DFT results

With DFT (PBEsol), we obtain for ordered Hf0.75Zr0.25O2 (P1) an electron effective mass of 1.33 m_e.
Calculations on ordered AlAs0.25Sb0.75 (R3m) with DFT (LDA) yield an electron effective mass of 0.12 m_e.
With DFT (PBEsol), we obtain for InScO3 (R3c) an electron effective mass of 0.39 m_e.
With DFT (LDA), we obtain for Sc2Ge2Se5 (P-3m1) an electron effective mass of 0.24 m_e.
With DFT (PBEsol), we obtain for LiBiO3 (R-3c) (at 2.5 GPa) an electron effective mass of 0.55 m_e.
With PBE+D4, we obtain for AlB3N4 (Imm2) (at 6 GPa) an electron effective mass of 0.45 m_e.
With AM05, we obtain for CsYCdN2 (P-4m2) an electron effective mass of 0.24 m_e.
Calculations on monoclinic LiYO2 (+2.4% (001) biaxial strain) with GLLB-SC yield an electron effective mass of 0.53 m_e.
Calculations on AlPO4 (I-4) (-2.25% (001) biaxial strain) with DFT (r2SCAN) yield an electron effective mass of 0.55 m_e.
With rev-vdW-DF2, we obtain for HfSi5N8 (Pm) an electron effective mass of 0.97 m_e.
Calculations on α-Ga2O3 (R-3c) with DFT (LDA) yield an electron effective mass of 0.22 m_e. In the lab, Ga2O3 (alpha (corundum, rhombohedral), R-3c) shows an electron mass of 0.316 m_e (film, along c, infrared ellipsometry).
Calculations on TeMoN3F3 (Cm) with DFT (PBE) yield an electron effective mass of 0.20 m_e.
With DFT (LDA), we obtain for YSc2InN4 (I-4m2) an electron effective mass of 0.27 m_e.
Calculations on LaScAl2O6 (I-42m) with DFT (r2SCAN) yield an electron effective mass of 1.28 m_e.
Calculations on ordered Rb0.4K0.6Cl (C2/m) (+2.4% (010) biaxial strain, out-of-plane dimension fixed) with DFT (PBEsol) yield an electron effective mass of 0.38 m_e.
With DFT (PBEsol), we obtain for Al2GaN3 (Cm) an electron effective mass of 0.27 m_e.